Calculated properties

We ran SevenNet-0 (machine-learned potential) on CrVTiN3 in P3m1 (remark: not the ground state) and found that its cell volume per atom is 9.0 Å³ per atom.
When Ta4AlGa in Cmmm is calculated with LAK, the cell volume per atom is 17.8 Å³ per atom.
When Sr2ZrPd3Sb4 in P-4m2 is calculated with HSE06, the cell volume per atom is 24.5 Å³ per atom.
When InAl5As4P2 in P3m1 (at 6 GPa) is calculated with MACE-MPA-0+D3(BJ) (machine-learned potential), the cell volume per atom is 21.4 Å³ per atom.
We ran PET-OMAD-S (machine-learned potential) on Ag3Sn4 in R-3m and found that its cell volume per atom is 22.0 Å³ per atom.
When In2Zr2Se3S3 in Pm (+3% biaxial strain in the (001) plane) is calculated with PET-OMat-S (machine-learned potential), the cell volume per atom is 27.6 Å³ per atom.
When La3Ag3Sb4 in I-43d is calculated with PBEsol, the cell volume per atom is 25.6 Å³ per atom.
When MoGe2 in P6222 is calculated with CHGNet 0.3.0 (machine-learned potential), the cell volume per atom is 15.4 Å³ per atom. Experiment gives MoGe2 (Pnma) a volume of 15.65 Å³/atom (diffraction).
When TiMnCoGa in F-43m (-2.4% biaxial strain in the (001) plane) is calculated with r²SCAN (remark: doubtful), the cell volume per atom is 13.4 Å³ per atom.
We ran PET-OMat-S (machine-learned potential) on D019 Co3Mo in P63/mmc and found that its cell volume per atom is 11.4 Å³ per atom. Measurements on it find a volume of 11.69 Å³/atom (diffraction).
We ran r²SCAN on MnCu5Sb in P4/mmm and found that its cell volume per atom is 14.5 Å³ per atom.
When Ni3Fe in P63/mmc is calculated with PBEsol, the cell volume per atom is 10.6 Å³ per atom. As measured, Ni3Fe (Pm-3m) has a volume of 11.14 Å³/atom (diffraction).